crystal, symmetry, functional, volume [Å³ per atom], expt.
B1 PbS, -, r²SCAN, 26.6, "volume = 25.98 Å³/atom (200 K, diffraction)"
Ba2CaNBi, "P4/mmm, no. 123", GGA-PBEsol, 30.2, -
BiNbO4 (bismuth niobium oxide), "P2/c, no. 13", GGA-PBE, 13.6, BiNbO4 (P-1): volume = 13.55 Å³/atom (diffraction)
chalcopyrite-type NaPN2, -, PET-MAD-S 1.6 (machine-learned potential), 10.7, volume = 10.78 Å³/atom (diffraction)
HfTi2NiSi4 (hafnium titanium nickel silicide), "Pm, no. 6", PET-OMat-S (machine-learned potential), 15.4, -
InS (indium sulfide), "I4/mcm, no. 140", vdW-DF, 28.8, InS (Pnnm): volume = 23.29 Å³/atom (diffraction)
PdNi5 intermetallic, "C2/m, no. 12", GGA-PBE, 11.7, -
ordered Cd0.25Zn0.75Se, "Cm, no. 8", GGA-PBE, 25.1, -
NaHgAs, P4/nmm, PET-OMat-S (machine-learned potential), 25.0, -
Fe2PtPd intermetallic, "Pmmm, no. 47", EAM (force field), 13.0, -
Nb4ZnAg2Al6Si3, Pmm2, GGA-PBE, 16.0, -
LuHf2Zr intermetallic, "P-6m2, no. 187", MACE-MPA-0 (machine-learned potential), 24.1, -
HfZrVTiO8, "Cmm2, no. 35", GGA-PBE, 11.8, -
ordered InSe0.125S0.875, "Cm, no. 8", PET-MAD-S 1.6 (machine-learned potential), 25.1, -
hexagonal Laves phase NbCr2, -, MACE-MPA-0 (machine-learned potential), 14.1, NbCr2 (Fd-3m): volume = 14.13 Å³/atom (diffraction)
ReVS3Te, "Pmn2_1, no. 31", PBE+D3(BJ), 18.2, -